DFT results

Within GGA-PBEsol, ZrNbMn4 (P-3m1) is found to have a net spin moment of 0.1 μB per atom.

Bi substituting for Te (site 2 of 2) in BaSrAg2Te2F2 (P4mm) (1 in 8) was studied in Hartree-Fock (remark: doubtful), where its net μ_spin per cell equals 1 μ_B.

Within r2SCAN+SOC, the neutral V(W) defect in Ta2WSi2 (P4/mbm) (30-atom supercell, referenced to the pure elements) is found to have a formation enthalpy of 1.7 eV.

The Sb(Ta) defect (site 3 of 3) in Ta5NbN3 (R3) (1 of 20 replaced) was studied in HSE03, where its density of states within about 0.4 eV of the Fermi energy equals 0.387 states/eV per atom.

Ti2InAl (P4/mmm) was studied in PET-OMAD-S (machine-learned potential), where its cell volume per atom equals 17 Å³ per atom.

BaTiV2O8 (C2/m) was studied in r²SCAN, where its softest optical mode frequency at q = 0 (negative if unstable) equals 43.37 cm^-1.

The (100) facet of SrAu5Ga (I-4m2) (d_slab = 3.6 Å) was studied in TASK, where its computed band-gap energy equals 0.0 eV.

The (100) facet of BaAu2InBi (I-4m2) (d_slab = 4.7 Å) was studied in r2SCAN+D3(BJ)-ATM+SOC, where its work function Φ equals 3.4 eV.

Within GGA-PBEsol, AcCN2F (P21/m) is found to have a softest optical mode frequency at q = 0 (negative if unstable) of 81.68 cm^-1.

Within WC, a (110) thin film of TaPt (~9 Å thick ({11-22} of the parent hexagonal lattice)) is found to have a density of states within about 0.2 eV of the Fermi energy of 0.792 states/eV per atom.

CsSrTeF (P4/nmm) was studied in r²SCAN, where its directionally averaged hole effective mass (harmonic mean) equals 1.111 m0, its shear modulus (VRH average) equals 6.47 GPa, its Young's modulus (Voigt–Reuss–Hill average) equals 17.98 GPa, its single-crystal elastic constant C11 equals 33.42 GPa, its single-crystal elastic constant C12 equals 23.83 GPa and its single-crystal elastic constant C13 equals 17.52 GPa.

Within GGA-PBEsol, the (11-20) surface of Ni2Sn (P63/mmc) (8.5 Å film) is found to have an E_surf of 1.4 J/m2.

The (10-10) surface of URhIn (P-62m) (6.2 Å film) was studied in PBEsol+SOC, where its work function Φ equals 3.3 eV.

The (010) facet of MgSc5N6 (C2/m) (d_slab = 4.7 Å) was studied in r2SCAN+rVV10, where its density of states within about 0.2 eV of the Fermi energy equals 0.425 states/eV per atom.

Within rVV10, W4Te7S (Pm) is found to have a formation energy from the elements of -0.1 eV/atom.

Within HSE, the (10-11) facet of Ni2AuSn4 (R-3m) (d_slab = 3.6 Å) is found to have a computed band-gap energy of 0.0 eV.

Within HSE, the (100) surface of TiNi4Cu3 (I4/mmm) (3.6 Å film) is found to have a computed band-gap energy of 0.0 eV.

Within GGA-PBEsol, the (10-10) surface of RhPt2Ga2 (P-3m1) (10.7 Å film) is found to have a density of states within about 0.2 eV of the Fermi energy of 0.301 states/eV per atom.

The neutral V(Fe) defect in FeAl5 (I4/mcm) (Al-rich environment, 24 atoms per supercell) was studied in WC (remark: doubtful: it includes the strain energy of another functional's geometry), where its formation enthalpy equals 0.9 eV.

The (110) facet of Pd5Au4Bi (P4/mmm) (d_slab = 9.5 Å) was studied in HISS, where its density of states within about 0.2 eV of the Fermi energy equals 0.237 states/eV per atom.

The neutral Mo(Se) defect (next to 4 Mo) in YMo6Se8 (R-3) (30-atom supercell, referenced to the pure elements) was studied in HSE (remark: doubtful: it includes the strain energy of another functional's geometry), where its formation enthalpy equals 4.3 eV.

The neutral Cu(i) defect in AuCu6Sn5 (P-6m2) (periodic cell with 36 atoms) was studied in LDA, where its density of states within about 0.4 eV of the Fermi energy equals 0.362 states/eV per atom.

Within GGA-PBEsol, the B(C) defect in Hf3AlCN (P-3m1) (1 of 8 replaced) (remark: doubtful: the average over energy may be far from the value at the Fermi level itself, and can even change the other way) is found to have a density of states within about 0.4 eV of the Fermi energy of 0.359 states/eV per atom.

A sheet of HgNO3I (Pnma) (1 layer) was studied in PBEsol+D3(BJ), where its VBM depth below vacuum equals 6.5 eV.

The Co(Cd) defect in CdIn2O4 (cadmium indium oxide) (I41/amd) (1 of 4 replaced) was studied in r2SCAN+rVV10, where its net μ_spin per cell equals 3.02 μ_B and its maximum local spin moment equals 2.597 μ_B.

The neutral V(Pd) defect in Ca2RhPdN (P4/mmm) (40-atom supercell, referenced to the pure elements) was studied in r2SCAN+SOC (remark: doubtful: it includes the strain energy of another functional's geometry), where its formation enthalpy equals 0.5 eV.

Cu2CdSiTe4 (Fmm2) was studied in GGA-PBEsol (remark: doubtful), where its m_e* equals 0.05 m0.

CuCNS (P63mc) was studied in PBE0, where its computed maximum gap around the Fermi energy equals 3.942 eV and its computed E_gap (HOMO-LUMO) equals 3.942 eV. In experiments on it, the band gap is 3.6 eV.

The (11-20) surface of La4Te3S (R-3m) (8.7 Å film) was studied in r2SCAN+rVV10 (remark: doubtful: it includes the strain energy of another functional's geometry), where its E_surf equals 1.0 J/m2.

Within GGA-PBEsol, the (100) facet of high-pressure uranic oxide (d_slab = 7.8 Å) is found to have a CBM depth below vacuum of 5.7 eV.

Within GGA-PBEsol, the (10-11) surface of V5Co8 (R-3m) (3.9 Å film) is found to have a net spin moment of 0.4 μB per atom.

A (10-10) film of Y3PtIn3Sn2 (about 13 Å thick (on the ordered crystal's own axes), with Ge for the outermost Sn) was studied in HSE, where its density of states within about 0.2 eV of the Fermi energy equals 0.272 states/eV per atom.